DFT results

Formula, Symmetry, System, lab value, Functional, Volume [Å³ per atom]
B20 manganese silicide, -, +1.5% biaxial strain in the (001) plane, unstrained MnSi (P213): volume 11.82 Å³/atom (diffraction), PET-OMat-S (machine-learned potential), 12
Cr4In, "I4/m, No. 87", -, -, DFT (PBEsol), 13
CdIn2GeAs4, "I-42m, No. 121", -, -, HSE06 hybrid DFT, 27
L12 CrPt3, "Pm-3m, No. 221", -1.5% biaxial strain in the (001) plane, unstrained CrPt3 (Pm-3m): volume 14.52 Å³/atom (diffraction), DFT (PBEsol), 14
Bi7Sb, R3m, -, -, r2SCAN meta-GGA, 36
Li2AuGe, "F-43m, No. 216", -, volume 14.68 Å³/atom (diffraction), r²SCAN+SOC, 15
indium orthoniobate, "Pnc2, No. 30", -, InNbO4 (P2/c): volume 11.96 Å³/atom (diffraction), SevenNet-l3i5 (machine-learned potential), 13
Rb2TiF4Cl2, "C2/m, No. 12", -, -, DFT-LDA, 19
La2ZnHgHf2As6, Pm, -, -, r²SCAN+D3(BJ)-ATM, 23
FrTl2Cl3, I4/mmm, -, -, PET-MAD-S 1.6 (machine-learned potential), 38
V2W, "P-3m1, No. 164", -, -, HISS, 14
Al3Tl2P3S3, "Pm, No. 6", -, -, optB88-vdW, 24
Mg4IrCu, "I422, No. 97", at 7.5 GPa, -, r2SCAN meta-GGA, 17
TlZnInI2Br4, "C2, No. 5", -, -, r2SCAN meta-GGA, 36
α-VIr, Cmmm, -1% uniaxial strain along [100], unstrained VIr (Cmmm): volume 13.67 Å³/atom (diffraction), DFT (PBEsol), 13
NiAg2SnTe4, "I-42m, No. 121", -, -, DFT (PBEsol), 29
Li3CeBi2, "P-3m1, No. 164", -1.5% biaxial strain in the (10-10) plane, "unstrained Li3CeBi2 (P-3m1): volume 23.63 Å³/atom (200 K, diffraction)", HSE06 hybrid DFT, 23
HfSnS4, "P3m1, No. 156", +1.5% uniaxial strain along [1-100], -, r²SCAN+D3(BJ), 23
MoRh2Si, "P4/mmm, No. 123", -, -, DFT (PBEsol), 13
Al2NP, "R3m, No. 160", -1.5% biaxial strain in the (0001) plane, -, DFT-LDA, 14
Ca2MgTe3, "Immm, No. 71", -, -, SevenNet-l3i5 (machine-learned potential), 31
LiYAuTl, F-43m, -, -, SCAN, 20
NiAs-type SnCu, -, -, volume 19.33 Å³/atom (diffraction), r2SCAN meta-GGA, 19
Sc3InO, "Pm-3m, No. 221", -, -, PET-OMAD-S (machine-learned potential), 17